Calculated properties

Mg2PdAg (space group P4/mmm); SCAN+rVV10; atomic volume: 16.3 Å³/atom
La2Br4ICl (space group Amm2), at 4 GPa; r²SCAN+D4; atomic volume: 28.3 Å³/atom
Pb4SSe2Te (space group P4/mmm); r2SCAN meta-GGA; atomic volume: 30.2 Å³/atom
BiLiZr (space group P4/nmm); N12; atomic volume: 23.3 Å³/atom
Ba2HgO3 (space group R-3m); DFT (PBEsol); atomic volume: 22.2 Å³/atom
AuTiZn2 (space group Fm-3m); MACE-MPA-0 (machine-learned potential); atomic volume: 15.4 Å³/atom
Ag2CdGeSe3Te (space group Cm), biaxial ε∥ = +0.8%, (010) plane; DFT-LDA; atomic volume: 26.4 Å³/atom
Sn2PbSi5 (space group Cm); DFT (PBEsol); atomic volume: 25.5 Å³/atom
RhSn2 (space group I4/mcm); DFT (PBEsol); atomic volume: 19.4 Å³/atom [lab value: volume 19.25 Å³/atom (diffraction)]
IrKS2 (space group R-3m); DFT (PBEsol); atomic volume: 23.5 Å³/atom
Al3P2Sb (space group I-4m2), biaxial ε∥ = -1%, (001) plane; DFT (PBEsol); atomic volume: 22.8 Å³/atom
Ge2O3S (space group P21); DFT (PBEsol); atomic volume: 17.2 Å³/atom
GaN (space group P42/mnm); vdW-DF3-opt2; atomic volume: 12.1 Å³/atom [lab value: GaN (P63mc): volume 11.52 Å³/atom (diffraction)]
MoN3Ta2 (space group P-62c); r²SCAN+SOC; atomic volume: 11.2 Å³/atom
Mg2O3Zn (space group P4/nmm), +1.5% uniaxial strain parallel to [100]; rigid-ion Morse (force field); atomic volume: 9.4 Å³/atom
F6HfHg (space group R-3); r2SCAN meta-GGA (remark: doubtful: it relaxed to a cell whose proportions differ from the given one's by over 8%); atomic volume: 16.3 Å³/atom
CuInGa4S8 (space group P-42m); SG4; atomic volume: 20.6 Å³/atom
AgAlZr2 (space group I4/mmm); r2SCAN meta-GGA; atomic volume: 19.6 Å³/atom
Se (space group C2); PET-OMAD-S (machine-learned potential); atomic volume: 24.0 Å³/atom [lab value: Se (P21/c): volume 30.13 Å³/atom (diffraction)]
AuCa2P (space group Fm-3m); PET-OMAD-S (machine-learned potential); atomic volume: 21.8 Å³/atom
BaZrSe3 (space group Cmmm); HSE06 hybrid DFT; atomic volume: 28.9 Å³/atom
Nb2Ni (space group Fmmm); HSE06 hybrid DFT; atomic volume: 15.2 Å³/atom
La6Sn2ON (space group Fm-3m); HSE12s; atomic volume: 26.2 Å³/atom
AsIn4P3 (space group Pm-3m), +2% uniaxial strain parallel to [110]; r2SCAN meta-GGA; atomic volume: 21.5 Å³/atom